DFT results

r2SCAN meta-GGA gives Nb3W in Fm-3m a net moment of 0.0 μB per atom.
r2SCAN meta-GGA predicts that the NbMoN₂ (012) surface in Pmmn has a surface energy of 1.6 J/m².
r2SCAN+U predicts that CaCoTi(PO₄)₃ in R3c has an energy of formation of -2.6 eV per atom.
r2SCAN+rVV10 gives molybdenite (MoS₂) in P6₃/mmc a shear modulus of 33 GPa and a Young's modulus of 83 GPa. In experiments on it, the Young's modulus is 330 GPa (suspended thin sheets, average).
r2SCAN+rVV10 gives the (110) surface of Rb2AgErCl6 in Fm-3m a surface energy of 0.3 J/m².
r2SCAN+rVV10 predicts that Co₂Nb₄Te₁₃ in C2/m has a volume of 27 Å³ per atom.
r2SCAN meta-GGA predicts that Sr₂Cu₃ in Cmcm has a density of 4.93 g/cm³, an energy above competing phases of 40 meV/atom, a cohesive energy of 3.08 eV/atom and a states at Fermi level of 0.47 per eV per atom.
RPA on RPBE's orbitals, for r2SCAN's lowest face gives CoPtO₂ in R-3m a surface energy by the RPA of 1.63 J/m².
r2SCAN+rVV10 gives a neutral vacancy on the Te sublattice (V(Te)) in In₂TeSe₄ in I4/m (μ_Te at the Te-rich limit) a defect formation energy of 1.8 eV.
r2SCAN, from the Fermi surface predicts that LiHf2Al5 in Pbam has a mean plasma frequency of 4.94 eV.
r2SCAN meta-GGA predicts that Mg₂TaN₃ in Cmc2₁ has a flatness of the equilibrium shape of 1.35, a share of the equilibrium shape on its main form of face of 36 % and a mean surface energy of the equilibrium shape of 1.78 J/m².
r2SCAN meta-GGA gives the ScRh₂Sb (110) surface in Fm-3m a surface energy of 1.0 J/m².
a Pourbaix diagram (r2SCAN, with tabulated energies of ions and oxides) gives Mo₃Si₄ in I4/mmm (pH: 7) a driving force to decompose in water at pH 7 and 0 V of 2.18 eV per atom, a share of its atoms other than O and H that dissolve or leave as gas at pH 7 and 0 V of 57 % and a volume of the solids with oxygen that it turns into at pH 7 and 0 V, over its own of 1.0.
r2SCAN meta-GGA gives Ta2CoSi2 in C2/m an elongation of the equilibrium shape of 1.05, a flatness of the equilibrium shape of 1.08, a share of the equilibrium shape on its main form of face of 20 %, a mean surface energy of the equilibrium shape of 2.425 J/m², a formation energy of a 5 nm particle of -0.333 eV per atom and a sphericity of the equilibrium shape of 0.95.
DFT (PBEsol) predicts that Ni₃Si₂ in Cmcm has a volume of 11 Å³ per atom.
r2SCAN meta-GGA gives the Rh₃Cd₂Sn (131) surface in Cmmm a work function of 4.5 eV.